Computed values

| Crystal | Space group | System | Method | Remark | Result | observed |
|---|---|---|---|---|---|---|
| Cd2Hg3SeTe4 | Imm2 | (100) surface, 9.1 Å film | LAK | doubtful: it includes the strain energy of another functional's geometry | surface energy 0.18 J/m2 | - |
| full-Heusler MnNi2Sb | - | (110)-oriented surface, 6.3-Å-thick slab | r²SCAN | - | density of states within about 0.2 eV of the Fermi level 0.687 states/eV per atom; spin polarisation near the Fermi level -19.21 %; largest spin moment on one atom 4.073 μB | - |
| ordered Na0.5Li0.5S | C2/m | (010)-oriented surface, 4.6-Å-thick slab | HSE06@PBE | - | calculated smallest direct gap 3.222 eV | - |
| CoNiSi4 | R-3m | tin substitutional on silicon (10-fold site), 1-in-16 replacement | DFT-LDA | - | substitution energy 1.74 eV | - |
| Ti2FeCo | P4/mmm | - | GGA-PBE | - | density of states within about 0.4 eV of the Fermi level 0.715 states/eV per atom; spin polarisation near the Fermi level 38.10 %; largest spin moment on one atom 0.869 μB; energy of mixing from TiFe and TiCo in the Pm-3m structure 4.012 meV/atom | - |
| ordered Hf0.6Zr0.4N | C2/m | (100)-oriented surface, 14.0-Å-thick slab | GGA-PBE | - | calculated band gap 0.00 eV | - |
| Li4Co3OF8 | Cm | neutral missing cobalt atom (site 1 of 3), 48-atom supercell, referenced to the pure elements | r²SCAN | doubtful: it includes the strain energy of another functional's geometry | defect formation energy 1.49 eV | - |
| sinoite (Si2N2O) | - | - | GGA-PBE | - | calculated band gap 5.69 eV | - |
| Co2CSe | Pmn2_1 | - | GGA-PBE | - | volume 12.0 Å³/atom | - |
| stishovite (SiO2) | - | neutral missing silicon atom, 48-atom host supercell | r²SCAN | - | calculated widest gap near the Fermi level 6.234 eV; calculated gap between filled and empty levels 0.000 eV | undoped SiO2 (P42/mnm): optical gap 8.75 eV (single crystal, 290 K, optical absorption threshold) |
| Y2O3 | R-3c | (0001)-oriented surface, 5.1-Å-thick slab | r²SCAN | - | ionization energy 3.51 eV | - |
| ScYN2 | P4/mmm | (110)-oriented surface, 9.5-Å-thick slab | SevenNet-l3i5 (machine-learned potential) | - | surface energy 0.83 J/m2 | - |